Ag2 Ge1 Ra1 Se4 in I222, #23
functional: DFT-HSE06
calculated bandgap energy: 1.10 eV

As1 Te1 Y2 in R-3m, #166
functional: r2SCAN+rVV10
calculated bandgap energy: 0.00 eV

F5 Hg3 Nb1 O1 in Cm, #8
functional: vdW-DF3-opt2
calculated bandgap energy: 0.92 eV

Li2 P2 Th1 in P-3m1, #164
functional: DFT-HSE06
calculated bandgap energy: 1.70 eV

Cs2 F4 Pd1 in P4/mmm, #123
functional: DFT-HSE06
calculated bandgap energy: 4.08 eV

NaLaCu2As2 in Pnnm
functional: DFT-HSE06
calculated bandgap energy: 0.00 eV

K2 O1 in Pnma, #62
functional: DFT-HSE06
calculated bandgap energy: 3.67 eV

In1 Na1 S2 in R-3m, #166
functional: HSE06+D3
calculated bandgap energy: 2.88 eV
experiment: band gap 2.3 eV

InS in Cmc21
functional: DFT-HSE06
calculated bandgap energy: 2.48 eV
experiment: InS (orthorhombic, Pnnm): band gap 2.07 eV (4.2 K)

K1 Li2 Sb1 in Fm-3m, #225
functional: DFT-HSE06
calculated bandgap energy: 2.03 eV

Ir3Sn7 in Im-3m
functional: DFT-HSE06
calculated bandgap energy: 0.00 eV

Li2 Lu1 O4 Tl1 in I-4m2, #119
functional: DFT-HSE06
calculated bandgap energy: 1.62 eV

Hg1 Li2 Si1 Te4 in I-42m, #121
functional: DFT-HSE06
calculated bandgap energy: 1.60 eV

Br3 Ca1 In1 in Cmcm, #63
functional: an optimally tuned hybrid with spin-orbit coupling
calculated bandgap energy: 4.77 eV

Rb2ThO3 in C2/m
functional: DFT-HSE06
calculated bandgap energy: 4.76 eV

rock-salt ScSb
functional: r2SCAN+rVV10
calculated bandgap energy: 0.00 eV

Cu5AuTa2Se8 in P-42m
functional: DFT-HSE06
calculated bandgap energy: 2.19 eV

ordered SrMg1.2Hg0.8P2 in C2/m, #12
functional: DD-r2SCANH with spin-orbit coupling
calculated bandgap energy: 1.74 eV

Sb2O3 in Fd-3m
functional: DFT-r2SCAN
calculated bandgap energy: 3.67 eV
experiment: band gap 4.2 eV (senarmontite)

Cs1 N1 Te2 Ti2 in P4/mmm, #123
functional: r2SCAN+rVV10
calculated bandgap energy: 0.00 eV

RbVCl3F3 in R3m
functional: r2SCAN+rVV10
calculated bandgap energy: 1.54 eV

Cl6 Cs2 Pa1 in Fm-3m, #225
functional: DFT-HSE06
calculated bandgap energy: 3.41 eV

Br1 S1 Y1 in Pmmn, #59
functional: HSE06+D3
calculated bandgap energy: 3.79 eV

As1 I1 Se1 in P3m1, #156
functional: DFT-HSE06
calculated bandgap energy: 1.72 eV

Ca(IO3)2 in P21
functional: BEEF-vdW
calculated bandgap energy: 3.97 eV

Au1 Cu1 H2 S2 in Cmme, #67
functional: r2SCAN+D4
calculated bandgap energy: 1.35 eV

BaTl2Bi in Fm-3m
functional: DFT-PBEsol
calculated bandgap energy: 0.00 eV

calcite-type InBO3
functional: evGW0
calculated bandgap energy: 5.82 eV
experiment: band gap 5.4 eV (powder)

C2 Hg1 N2 in I-42d, #122
functional: r2SCAN+rVV10
calculated bandgap energy: 4.89 eV

B6 La1 Mn1 V1 in Imm2, #44
functional: DFT-r2SCAN
calculated bandgap energy: 0.00 eV

Br1 Ga1 Te1 in Pnnm, #58
functional: DFT-HSE06
calculated bandgap energy: 2.93 eV

LiBe3AlS5 in P1
functional: GW (G0W0@r2SCAN)
calculated bandgap energy: 4.99 eV